DFT results

DFT (LDA) predicts that rhombohedral Al₄AsSb₃ (R3m) has a volume per atom of 27 Å³ per atom.
rev-vdW-DF2 gives monoclinic Ba₂Ca₂SiGeS₈ (Pm) a volume per atom of 25 Å³ per atom.
DFT (PBEsol) gives cubic NbRhCu₄ (F-43m) a volume per atom of 12 Å³ per atom.
In experiments on unstrained SnO2 (P42/mnm), the volume is 11.97 Å³/atom (diffraction). r2SCAN0 predicts that rutile tin dioxide ((100) plane strained biaxially by -3.6%) has a volume per atom of 11 Å³ per atom.
PET-OMAD-S (machine-learned potential) gives rhombohedral Cd₂Hg₂ZnS₅ (R3m) ((0001) plane strained biaxially by +1.5%) a volume per atom of 24 Å³ per atom.
DFT (PBEsol) gives orthorhombic Cs₂PtCl₂Br₂ (Pmm2) a volume per atom of 38 Å³ per atom.
DFT (r2SCAN) predicts that tetragonal MgIn₂Te₄ (magnesium indium telluride) (I4/m) has a volume per atom of 36 Å³ per atom.
PET-OMat-S (machine-learned potential) gives CuPt-ordered In₂PAs a volume per atom of 28 Å³ per atom.
r2SCAN+rVV10 predicts that trigonal Zr₂Sn₂PtS₁₀ (P-3m1) has a volume per atom of 22 Å³ per atom.
DFT (PBEsol) gives tetragonal Zr₃Au₂In (P4/mmm) a volume per atom of 20 Å³ per atom.
PET-OMAD-S (machine-learned potential) gives PbGe3Si6 (Imm2) a volume per atom of 22 Å³ per atom.
DFT (LDA) gives tetragonal Mo₆IrCu (P4/mmm) a volume per atom of 14 Å³ per atom.
mBEEF gives TiPtAl5 (P4/mmm) a volume per atom of 16 Å³ per atom.
DFT (LDA) gives rhombohedral CsSbSTe (R3m) a volume per atom of 32 Å³ per atom.
MACE-MPA-0 (machine-learned potential) gives hexagonal Fe₃InSn₂ (P6/mmm) (remark: not the ground state) a volume per atom of 18 Å³ per atom.
Experiment gives SrMg4 (P63/mmc) a volume of 30.15 Å³/atom (diffraction). hybrid DFT (HSE06) gives orthorhombic SrMg₄ (Fmmm) a volume per atom of 30 Å³ per atom.